Calculated properties

ZnBi2O4 (zinc bismuth oxide) (space group C2/m), (010) slab, 3.4 Å film by HSE12s+SOC => computed Eg (direct) 3.450 eV
MgLa2SnO6 (magnesium lanthanum tin oxide) (space group R-3) by MVS => computed Eg (direct) 5.422 eV
Ag2HfCl6 (silver hafnium chloride) (space group P-31m) by HSE06+D3 => computed Eg (direct) 4.189 eV
In3Al2Sb5 (space group Imm2), (100) surface, 4.5 Å film by HSEsol => computed Eg (direct) 1.862 eV
Mo2STe3 (space group Pmn21), freestanding sheet, 2 layers by evGW0@r2SCAN => computed Eg (direct) 1.286 eV
Ba2In2O5 (space group C2/m), (001) surface, 5.9 Å film by GGA-PBEsol => computed Eg (direct) 1.268 eV; vs measured: Ba2In2O5 (Ima2): optical gap = 2.94 eV (at an unstated temperature, by diffuse reflectance spectroscopy, on a polycrystal)
Cs2KIrF6 (space group Fm-3m), (110) surface, 12.8 Å film by HSE => computed Eg (direct) 3.560 eV
Rb2TlBr3 (rubidium thallium bromide) (space group Immm) by HSE => computed Eg (direct) 4.679 eV
In3BAs2Sb2(010) surface (space group Cm), 4.2 Å film by HISS+SOC => computed Eg (direct) 2.140 eV
Sn3Ge2Si(100) surface (space group I-4m2), 6.5 Å film, hydrogen-capped by r²SCAN => computed Eg (direct) 1.463 eV
InGa2Al2N5 (space group I4mm), (110) surface, 8.6 Å film by HSE12 => computed Eg (direct) 2.603 eV
AlSnO3 (aluminum tin oxide) (space group P-31m), (10-10) slab, 8.6 Å film by r²SCAN => computed Eg (direct) 2.631 eV